## Co3RuAg6Cu6 (Pm), -0.5% uniaxial strain along [100]
PBEsol+DMFT results
largest long-lived d-shell local moment in the paramagnetic state: 1.395 μ_B
largest instantaneous d-shell magnetic moment: 1.790 μ_B
quasiparticle mass enhancement: 3.356

## NaBrF2 (R-3m, rhombohedral), (0001)-plane biaxial strain: -3.6%
rMS-RPBEl results
median photon energy of the optical transitions: 8.780 eV
strain energy per atom: 6.323 meV per atom
average in-plane stress (tensile positive): -1.185 GPa

## Pb3In2O6 (I4/mmm, tetragonal)
SevenNet-0 (machine-learned potential) results
ΔE_f: -1.2 eV/atom

## Ta7Pd6 (R-3m, rhombohedral)
EAM (force field) results
single-crystal elastic constant C44: 26.83 GPa
Poisson's ratio (Voigt–Reuss–Hill average): 0.400
speed of sound (longitudinal, polycrystalline): 4.219 km/s
polycrystalline shear wave velocity: 1.722 km/s
θ_D^el: 223.8 K

## KInTe (Cmcm, orthorhombic)
HSE06 results
remark: doubtful: it includes the strain energy of another functional's geometry
ΔE_f: -0.8 eV/atom

## K3Cl2Br (P-3m1, trigonal)
LDA results
average electron effective mass: 0.39 m_0

## Ir2PtCu (P4/mmm, tetragonal)
r2SCAN results
average volume per atom: 14 Å³ per atom

## K2SiAsP (Ima2)
PBEsol+D3 results
remark: doubtful: it includes the strain energy of another functional's geometry
ΔE_f: -0.5 eV/atom

## SrNiBr6 (R-3)
PET-OMAD-S (machine-learned potential) results
average volume per atom: 28 Å³ per atom

## ordered Sr1.5Ca1.5Ge5 (C2, monoclinic)
PBEsol results
average volume per atom: 23 Å³ per atom

## Li7TaO6 (R3, rhombohedral), (10-10)-plane biaxial strain: +0.5%
GW (G0W0 from r2SCAN) results
calculated E_g: 7.0 eV

## K2NiF4-type Ca2GeO4 (I4/mmm), -0.75% biaxial strain in the (001) plane
revTPSS results
calculated direct gap E_g,dir: 3.904 eV

## C6H4Br2O2S (Pc, monoclinic)
DSH results
calculated direct gap E_g,dir: 5.999 eV

## Cs2Rh2NiS4 (Cm, monoclinic)
PBEsol results
ΔE_f: -0.8 eV/atom

## L10 NbIr, (100)-plane biaxial strain: -1.6%
vdW-DF3-opt2 results
average volume per atom: 15 Å³ per atom
measured: unstrained NbIr (P4/mmm): volume = 15.67 Å³/atom (diffraction)

## La2Y3LuO9 (P3m1, trigonal), -3.6% strain along [0001], no Poisson relaxation
AM05 results
calculated E_g: 4.0 eV

## Cs2ScI5 (P4/mmm, tetragonal), under uniaxial strain of -0.75% in the [001] direction
DSH results
calculated direct gap E_g,dir: 4.717 eV

## TiNBr (R-3m)
LDA results
calculated direct gap E_g,dir: 1.121 eV

## CaSn2S3 (P-3m1)
PBEsol results
frequency of the lowest Γ-point optical mode (negative values denote imaginary frequencies): 58.10 1/cm

## Ta4FeCu3 (P4/mmm, tetragonal)
PBEsol+DMFT results
largest long-lived d-shell local moment in the paramagnetic state: 0.416 μ_B
largest instantaneous d-shell magnetic moment: 1.754 μ_B
quasiparticle mass enhancement: 1.094

## Co2NiGa3 (P4/mmm, tetragonal), (001)-plane biaxial strain: -1.5%
rVV10 results
density of states within about 0.2 eV of the Fermi energy: 0.449 states/eV per atom

## CaMnWO6 (P312, trigonal)
MACE-MPA-0 (machine-learned potential) results
frequency of the lowest Γ-point optical mode (negative values denote imaginary frequencies): 112.1 1/cm

## AlMoN2 (P-3m1, trigonal)
optB86b-vdW results
density of states within about 0.2 eV of the Fermi energy: 0.292 states/eV per atom
Fermi-surface average of v_F: 6.119 10⁵ m/s

## Ti3Pt2NiSi3 (P3m1, trigonal), under uniaxial strain of +2% in the [11-20] direction
r2SCAN results
remark: doubtful
average electron effective mass: 2.13 m_0

## ordered In0.5Ga0.5S0.5Se0.5 (R3m, rhombohedral)
r2SCAN0 results
calculated direct gap E_g,dir: 2.459 eV

## Li2CaMgI6 (R3, rhombohedral)
DD-RSH-CAM results
calculated E_g: 5.2 eV

## CaBe2Ge2-type YIr2Si2, under uniaxial strain of +2.4% in the [001] direction
r2SCAN results
density of states within about 0.2 eV of the Fermi energy: 0.496 states/eV per atom
strain energy per atom: 5.093 meV per atom
longitudinal stress in uniaxial tension (+) or compression (−): 4.230 GPa

## Cu3BiSe4 (P-43m, cubic)
MACE-MPA-0 (machine-learned potential) results
speed of sound (longitudinal, polycrystalline): 3.227 km/s
polycrystalline shear wave velocity: 1.341 km/s
θ_D^el: 156.5 K

## AuCuIn2 (P-6m2, hexagonal)
r2SCAN results
ΔE_f: 0.0 eV/atom

## ordered In0.5Ga0.375Al0.125As (P-4m2, tetragonal)
TASK results
calculated direct gap E_g,dir: 1.025 eV

## Al4B3As7 (Imm2)
PET-OMat-S (machine-learned potential) results
Hill shear modulus: 56.58 GPa
E_VRH: 139.2 GPa
Poisson's ratio (Voigt–Reuss–Hill average): 0.230
H_V (empirical estimate): 8.543 GPa
speed of sound (longitudinal, polycrystalline): 6.258 km/s
polycrystalline shear wave velocity: 3.705 km/s

## Ta4Ge3P (R-3m)
PET-MAD-S 1.6 (machine-learned potential) results
remark: without LO-TO splitting
highest Γ-point phonon frequency: 415 1/cm